Computed values

Co-Pt-Cu compound CoPt3Cu5 (#42) / r²SCAN / total magnetic moment per atom: 0.30 μB/atom
Ca4BiTe2Br (#139), (100) face, 15.7 Å thick film / HISS+SOC (remark: doubtful: it includes the strain energy of another functional's geometry) / surface energy γ: 0.34 J/m^2
CsTe2O6 (Fd-3m) / r²SCAN / a: 10.45 Å [measured: a = 10.321 Å (233 K, diffraction)]
Ti3Se (I-4), (110) surface, 14.2 Å film / BEEF-vdW (remark: doubtful: it includes the strain energy of another functional's geometry) / surface energy γ: 1.49 J/m^2
Ti2VSn, (110) film, about 12 Å thick (on the ordered crystal's own axes) / LDA / calculated electronic band gap: 0.00 eV
Ba4CaTe5 (R-3m) / GGA-PBEsol / E_f: -1.75 eV per atom
silver copper chloride AgCu2Cl4 (#111), neutral vacancy on the Ag sublattice, 28-atom simulation cell, with respect to the elemental phases / r²SCAN / energy of formation: 0.76 eV
MgHg2STe2 (#1) / HSE / V/N: 31.2 Å³/atom
MnGe4Se5 (#79) / LDA (remark: doubtful: it includes the strain energy of another functional's geometry) / E_f: -0.19 eV per atom
2H-NbSe2 (#194), S substituting for Se, 1/16 substitution / rVV10 / substitution energy: -0.59 eV
lithium silver bismuth selenide LiAgBi2Se4 (#10), neutral vacancy on the Bi sublattice (site 2 of 2), 32-atom simulation cell, with respect to the elemental phases / r²SCAN / energy of formation: 2.63 eV
PbSnSSe (#11), (010) face, 4.2 Å thick film / TM / calculated electronic band gap: 1.47 eV
Ag-Cu compound AgCu2 (#12), neutral antisite Cu on the Ag sublattice (12-fold site), 36-site supercell, μ_Ag at the Ag-rich limit / GGA-PBEsol (remark: doubtful: it relaxed to a cell whose proportions differ from the given one's by over 8%) / energy of formation: 0.26 eV
NbCrPt6 (P4/mmm), neutral H interstitial, 32-atom cell, from the pure elements / GGA-PBEsol / energy of formation: 0.34 eV
titanium copper silicide Ti4CuSi4 (#12), (010) face, 5.4 Å thick film / HSE (remark: doubtful: it includes the strain energy of another functional's geometry) / surface energy γ: 2.56 J/m^2
cesium potassium cobalt oxide CsK2CoO2 (#139), neutral vacancy on the O sublattice, 30-atom simulation cell / r²SCAN / average outward relaxation of the first-neighbor shell around the defect: 0.144 Å / maximum change in position of a host atom: 0.144 Å
Ru2Co3Ni5 (P3m1), Pt substituting for Ni (site 4 of 5), 6.67% Pt / r²SCAN (remark: doubtful: the cells may be in different spin or electronic states, so their differences needn't come from the stated change) / total spin magnetic moment of the cell: 26.21 μ_B
U-V compound UV2 (#227) / GGA-PBEsol / DOS near EF (about ±0.4 eV): 1.753 states/eV per atom
Ba-Mg-Ga compound Ba2Mg2Ga (#2), Al substituting for Ga, 1/6 substitution / GGA-PBEsol / DOS near EF (about ±0.4 eV): 0.717 states/eV per atom
CsCl-type TiCo, Sc substituting for Ti, 1/16 substitution / r²SCAN / DOS near EF (about ±0.4 eV): 0.594 states/eV per atom / degree of spin polarisation around EF: 62.04 % / total spin magnetic moment of the cell: 13.32 μ_B / largest atomic spin magnetic moment: 1.403 μ_B
Li2NiO2, (0001) film, about 10 Å thick, with Ag for the outermost Li / GGA-PBEsol / total magnetic moment per atom: 0.32 μB/atom
La-Zn-Al compound LaZn3Al (#107), (100) face, 8.6 Å thick film / vdW-DF-cx (remark: doubtful: it includes the strain energy of another functional's geometry) / surface energy γ: 1.59 J/m^2
Rb2CdSn (Cmcm) / r²SCAN / V/N: 42.0 Å³/atom
ThCr2Si2-type LaCo2P2, (101) face, 10.6 Å thick film / LDA / calculated electronic band gap: 0.00 eV [measured: bulk LaCo2P2 (I4/mmm): band gap = 0 eV (a metal, no gap)]